| Crystal | Space group | measured | Theory | V/N [A^3/atom] |
|---|---|---|---|---|
| GaInNAs | R3m | - | PET-OMat-S (machine-learned potential) | 20 |
| hcp Ni | P63/mmc | Ni (Fm-3m): volume 10.94 Å³/atom (diffraction) | DFT-PBEsol | 10 |
| RhCoFe2 | Fm-3m | - | PET-OMat-S (machine-learned potential) | 13 |
| Ce2RuFeSi2 | P-4m2 | - | DFT-PBEsol | 18 |